Calculated properties

When trigonal SnMoS₂Se₂ (space group P3m1) (-0.8% biaxial strain in the (0001) plane) is calculated with PBE+D3(BJ), the length of lattice vector a is 3.404 Å, the density is 5.902 g/cm³, the mean nearest-neighbour distance is 2.546 Å, the minimum first-shell coordination distance d_min of S is 2.453 Å and the longest S–neighbour distance in the first coordination sphere is 2.557 Å.
When orthorhombic Hf₄Sn₂SiGeO₁₆ (space group Pmmm) (+0.5% uniaxial strain along [010]) is calculated with DFT-PBE, the length of lattice vector a is 6.252 Å, the b lattice parameter is 6.739 Å, the unit-cell edge length c is 6.739 Å, the density is 7.650 g/cm³, the mean nearest-neighbour distance is 1.965 Å and the minimum first-shell coordination distance d_min of Si is 1.844 Å.
When orthorhombic Cs₃KRb₂Cl₃Br₃ (space group Cmm2) is calculated with DFT-PBE, the length of lattice vector a is 5.902 Å, the b lattice parameter is 17.70 Å, the unit-cell edge length c is 8.382 Å, the density is 3.621 g/cm³, the mean nearest-neighbour distance is 3.550 Å and the minimum first-shell coordination distance d_min of Rb is 3.504 Å.
When delta-gallium monoselenide (+4.5% biaxial strain in the (0001) plane) is calculated with PBE+D3(BJ), the length of lattice vector a is 3.949 Å, the unit-cell edge length c is 30.82 Å, the density is 4.745 g/cm³, the mean nearest-neighbour distance is 2.495 Å, the minimum first-shell coordination distance d_min of Ga is 2.460 Å and the longest Ga–neighbour distance in the first coordination sphere is 2.531 Å. In the lab, unstrained GaSe (4-layer polytype, P63mc) shows a = 3.755, c = 31.99 Å (crystal structure determination). In the lab, unstrained GaSe (hexagonal) shows a density of 5.03 g/cm³ (300 K).
We ran DFT-PBE on Zn2SnGeO6 (space group R3) (at 8 GPa) and found that its length of lattice vector a is 5.154 Å, its unit-cell edge length c is 13.75 Å, its density is 6.586 g/cm³, its mean nearest-neighbour distance is 1.950 Å, its minimum first-shell coordination distance d_min of O is 1.889 Å and its longest O–neighbour distance in the first coordination sphere is 2.239 Å.
When trigonal Mo₂S₃Se (space group P3m1) (-2% uniaxial strain along [0001]) is calculated with PBE+D3(BJ), the length of lattice vector a is 3.182 Å, the unit-cell edge length c is 11.99 Å, the density is 5.797 g/cm³, the mean nearest-neighbour distance is 2.419 Å, the minimum first-shell coordination distance d_min of Mo is 2.395 Å and the longest Mo–neighbour distance in the first coordination sphere is 2.516 Å.
When rhombohedral Li₂TaNbO₆ (space group R3) (-1.5% uniaxial strain along [11-20]) is calculated with DFT-PBEsol, the length of lattice vector a is 5.130 Å, the unit-cell edge length c is 13.85 Å, the density is 6.112 g/cm³, the mean nearest-neighbour distance is 1.922 Å, the minimum first-shell coordination distance d_min of O is 1.888 Å and the longest O–neighbour distance in the first coordination sphere is 2.283 Å.
When trigonal W₂MoO₉ (space group P3̄m1) (+1.2% biaxial strain in the (0001) plane) is calculated with DFT-PBE, the length of lattice vector a is 5.479 Å, the unit-cell edge length c is 6.538 Å, the density is 5.936 g/cm³, the mean nearest-neighbour distance is 1.918 Å, the minimum first-shell coordination distance d_min of W is 1.923 Å and the longest W–neighbour distance in the first coordination sphere is 1.924 Å.
When Ag5CuSn2 (space group P21/m) (+2.4% uniaxial strain along [001]) is calculated with DFT-PBEsol, the length of lattice vector a is 7.681 Å, the b lattice parameter is 4.644 Å, the unit-cell edge length c is 7.980 Å, the density is 9.914 g/cm³, the mean nearest-neighbour distance is 2.843 Å and the minimum first-shell coordination distance d_min of Ag is 2.803 Å.
When cubic Ta₃Cr₂C (space group P4₁32) is calculated with DFT-PBE, the length of lattice vector a is 6.983 Å.
We ran DFT-PBEsol on orthorhombic Sc₂AlInN₄ (space group Imma) and found that its length of lattice vector a is 6.300 Å, its b lattice parameter is 8.807 Å, its unit-cell edge length c is 6.274 Å, its density is 5.491 g/cm³, its mean nearest-neighbour distance is 2.167 Å and its minimum first-shell coordination distance d_min of N is 2.126 Å.
When orthorhombic Ge₃Si₃N₈ (space group Imm2) (+2% biaxial strain in the (001) plane) is calculated with DFT (r2SCAN), the length of lattice vector a is 5.745 Å, the b lattice parameter is 5.770 Å, the unit-cell edge length c is 7.859 Å, the density is 5.281 g/cm³, the mean nearest-neighbour distance is 1.863 Å and the minimum first-shell coordination distance d_min of N is 1.804 Å.
We ran DFT-PBE on orthorhombic Y₃TaO₇ (space group Cmmm) and found that its length of lattice vector a is 7.413 Å, its b lattice parameter is 10.61 Å, its unit-cell edge length c is 3.832 Å, its density is 6.165 g/cm³ and its mean nearest-neighbour distance is 2.105 Å.
When monoclinic LaMn₅Al₇ (space group C2) is calculated with DFT-PBE, the length of lattice vector a is 10.22 Å, the b lattice parameter is 8.917 Å, the unit-cell edge length c is 5.086 Å and the cell angle beta (conventional cell) is 119.7 °.
We ran DFT-PBE on rhombohedral Hf₂Zr₂N₃ (space group R3m) (+1.6% biaxial strain in the (0001) plane) and found that its length of lattice vector a is 3.272 Å, its unit-cell edge length c is 31.62 Å, its density is 9.880 g/cm³, its mean nearest-neighbour distance is 2.277 Å, its minimum first-shell coordination distance d_min of Hf is 2.255 Å and its longest Hf–neighbour distance in the first coordination sphere is 2.305 Å.
We ran DFT-PBE on hexagonal Fe₆InGe₆ (space group P6/mmm) and found that its length of lattice vector a is 5.123 Å and its unit-cell edge length c is 8.165 Å.